First-principles data

Calculations on YTl2InCl6 (R3, No. 146) with mBEEF yield a theoretical VBM–CBM gap of 3.98 eV.
With HSE06, we obtain for In4GaAsBi4 (Imm2, No. 44) a theoretical VBM–CBM gap of 0.00 eV.
When unstrained TeO3 (VF3-type rhombohedral (phase I, beta-TeO3), R-3c) is measured, the band gap is 3.25 eV (powder). With HSE06, we obtain for beta-TeO3 ((0001) in-plane biaxial strain of -1%) a theoretical VBM–CBM gap of 3.06 eV.
Measurements on unstrained CdGeP2 (chalcopyrite, I-42d) find a band gap of 1.72 eV (298 K, direct). With HSE06, we obtain for chalcopyrite CdGeP2 (under uniaxial strain of -1% in the [001] direction) a theoretical VBM–CBM gap of 1.67 eV.
When unstrained Zr2Al (phase not stated) is measured, the band gap is 0 eV (metallic, no gap). With HSE06, we obtain for Zr2Al (I4/mcm, No. 140) (under uniaxial strain of +3% in the [100] direction) a theoretical VBM–CBM gap of 0.00 eV.
Calculations on PdAuNiSn2 (P3m1) with HSE06 yield a theoretical VBM–CBM gap of 0.00 eV.
Calculations on W4S3Se5 (P3m1, No. 156) ((0001) in-plane biaxial strain of -1.2%) with r2SCAN yield a theoretical VBM–CBM gap of 0.73 eV.
With rVV10, we obtain for Ta2Sn2S7Se (P3m1) (+1.5% uniaxial strain along [11-20], other dimensions held) a theoretical VBM–CBM gap of 0.00 eV.
With HSE06, we obtain for CaAuAg (Imma) a theoretical VBM–CBM gap of 0.00 eV.
Calculations on RbAgF5 (C2/m, No. 12) with r2SCAN yield a theoretical VBM–CBM gap of 0.00 eV.
With HSE06, we obtain for HfZrTi2N4 (Pmm2, No. 25) a theoretical VBM–CBM gap of 0.00 eV.
With LDA, we obtain for Li2InCl3 (Immm, No. 71) a theoretical VBM–CBM gap of 2.83 eV.
In the lab, unstrained CuSiO3 (dehydrated dioptase, R-3) shows a band gap of 3.52 eV (powder, 300 K, UV-VIS reflectance). Calculations on CuSiO3 (Pmma, No. 51) (under uniaxial strain of -3% in the [010] direction) with r2SCAN+D3(BJ) (remark: not the ground state) yield a theoretical VBM–CBM gap of 1.32 eV.
Calculations on Mg2Cd2HgTe5 (Imm2) (+0.8% biaxial strain in the (100) plane) with HSE06 yield a theoretical VBM–CBM gap of 1.73 eV.
Experimentally, BP (adamantine, F-43m) has a band gap of 2.0 eV (300 K). Calculations on wurtzite BP with GFN1-xTB (tight binding) yield a theoretical VBM–CBM gap of 2.57 eV.
With DD-RSH-CAM, we obtain for Al4GeO8 (C2/m, No. 12) a theoretical VBM–CBM gap of 8.30 eV.